Computed values

According to HSE06, as a correction to r2SCAN+rVV10, an orthorhombic Ba5In4Te4S7(010) slab (Imm2) has an ionization energy of the lowest-energy surface (HSE06) of 5.72 eV and an electron affinity χ calculated with HSE06 of 3.67 eV.

According to HSE06, as a correction to r2SCAN+rVV10, a tetragonal KInSe2(110) slab (I4/mcm) (remark: about 2.3 eV more on a face of like energy) has an ionization energy of the lowest-energy surface (HSE06) of 4.06 eV and an electron affinity χ calculated with HSE06 of 1.38 eV.

At the HSE06, as a correction to r2SCAN+rVV10 level, the (101) surface of Zn2SnS4 (I-42m) shows an ionization energy of the lowest-energy surface (HSE06) of 7.02 eV and an electron affinity χ calculated with HSE06 of 4.22 eV.

According to HSE06, as a correction to r2SCAN+rVV10, a (001) slab of tellurite (TeO2) has an ionization energy of the lowest-energy surface (HSE06) of 6.34 eV and an electron affinity χ calculated with HSE06 of 3.00 eV.

At the HSE06, as a correction to r2SCAN+rVV10 level, an orthorhombic Bi4O4Se3(010) slab (Amm2) (remark: a learned potential puts a cut that couldn't be used 0.09 J/m² lower) shows an ionization energy of the lowest-energy surface (HSE06) of 4.40 eV and an electron affinity χ calculated with HSE06 of 3.13 eV.

According to HSE06, as a correction to r2SCAN+rVV10, a monoclinic ScIn3N4(11-1) slab (Cm) (remark: from the mean of two faces 0.8 eV apart) has an ionization energy of the lowest-energy surface (HSE06) of 5.47 eV and an electron affinity χ calculated with HSE06 of 3.74 eV.

According to HSE06, as a correction to r2SCAN+rVV10, a monoclinic SbAsSe3(010) slab (P2_1/c) has an ionization energy of the lowest-energy surface (HSE06) of 5.24 eV and an electron affinity χ calculated with HSE06 of 3.90 eV.

According to HSE06, as a correction to r2SCAN, an orthorhombic YInSe3(100) slab (Pnma) has an ionization energy of the lowest-energy surface (HSE06) of 6.20 eV and an electron affinity χ calculated with HSE06 of 4.96 eV.

At the HSE06, as a correction to r2SCAN+rVV10 level, a triclinic Ag2HgSnTeSe3(02-3) slab (P1) (remark: a learned potential puts a cut that couldn't be used 0.09 J/m² lower) shows an ionization energy of the lowest-energy surface (HSE06) of 5.73 eV and an electron affinity χ calculated with HSE06 of 5.08 eV.

According to HSE06, as a correction to r2SCAN+rVV10, the (001) surface of Bi8Se3S9 (P-1) has an ionization energy of the lowest-energy surface (HSE06) of 5.83 eV and an electron affinity χ calculated with HSE06 of 4.19 eV.

At the HSE06, as a correction to r2SCAN+rVV10 level, a monoclinic AgCdInS3(010) slab (Cc) shows an ionization energy of the lowest-energy surface (HSE06) of 6.42 eV and an electron affinity χ calculated with HSE06 of 4.66 eV.

At the HSE06, as a correction to r2SCAN+rVV10 level, a tetragonal CuGa2AsSe2(001) slab (I-4m2) shows an ionization energy of the lowest-energy surface (HSE06) of 5.13 eV and an electron affinity χ calculated with HSE06 of 4.09 eV.

According to HSE06, as a correction to r2SCAN+rVV10, a tetragonal Sr2Zn3As2O2(105) slab (I4/mmm) has an ionization energy of the lowest-energy surface (HSE06) of 4.09 eV and an electron affinity χ calculated with HSE06 of 2.60 eV.

At the HSE06, as a correction to r2SCAN+rVV10 level, a monoclinic Ag2HgGeTe2Se2(100) slab (C2) shows an ionization energy of the lowest-energy surface (HSE06) of 5.10 eV and an electron affinity χ calculated with HSE06 of 4.46 eV.

At the HSE06, as a correction to r2SCAN+rVV10 level, a monoclinic RbInO(31-1) slab (C2/m) (remark: about 0.3 eV more on a face of like energy) shows an ionization energy of the lowest-energy surface (HSE06) of 2.86 eV and an electron affinity χ calculated with HSE06 of 1.69 eV.

At the HSE06, as a correction to r2SCAN+rVV10 level, the (111) surface of RuIn3 (P42/mnm) shows an ionization energy of the lowest-energy surface (HSE06) of 4.22 eV and an electron affinity χ calculated with HSE06 of 3.77 eV.

According to HSE06, as a correction to r2SCAN+rVV10, a monoclinic SrGeSe2(010) slab (P2_1/c) has an ionization energy of the lowest-energy surface (HSE06) of 4.44 eV and an electron affinity χ calculated with HSE06 of 2.26 eV.

At the HSE06, as a correction to r2SCAN+rVV10 level, a triclinic Sb8Te3S9(001) slab (P-1) shows an ionization energy of the lowest-energy surface (HSE06) of 5.26 eV and an electron affinity χ calculated with HSE06 of 3.91 eV.

At the HSE06, as a correction to r2SCAN+rVV10 level, the (001) surface of CuIn2AsTe2 (I-4m2) shows an ionization energy of the lowest-energy surface (HSE06) of 5.03 eV and an electron affinity χ calculated with HSE06 of 4.24 eV.

At the HSE06, as a correction to r2SCAN+rVV10 level, a monoclinic ScAl3N4(10-1) slab (Cm) (remark: from the mean of two faces 1.8 eV apart) shows an ionization energy of the lowest-energy surface (HSE06) of 6.00 eV and an electron affinity χ calculated with HSE06 of 0.95 eV.

According to HSE06, as a correction to r2SCAN+rVV10, the (100) surface of ZnIn2Se4 (I-4) (remark: about 0.4 eV less on a face of like energy) has an ionization energy of the lowest-energy surface (HSE06) of 6.91 eV and an electron affinity χ calculated with HSE06 of 4.97 eV.

At the HSE06, as a correction to r2SCAN+rVV10 level, the (010) surface of Cu2CdSiS4 (Pmn21) shows an ionization energy of the lowest-energy surface (HSE06) of 5.90 eV and an electron affinity χ calculated with HSE06 of 3.40 eV.

Measurements on CdS (P63mc) find an ionisation energy of 7.26 eV (photoemission) and an electron affinity of 4.5 eV (approximate value). According to HSE06, as a correction to r2SCAN+rVV10, a wurtzite CdS(10-10) slab (P6_3mc) has an ionization energy of the lowest-energy surface (HSE06) of 6.71 eV and an electron affinity χ calculated with HSE06 of 4.43 eV.

According to HSE06, as a correction to r2SCAN+rVV10, an orthorhombic MgB4(210) slab (Pnma) (remark: about 1.6 eV less on a face of like energy) has an ionization energy of the lowest-energy surface (HSE06) of 3.85 eV and an electron affinity χ calculated with HSE06 of 3.18 eV.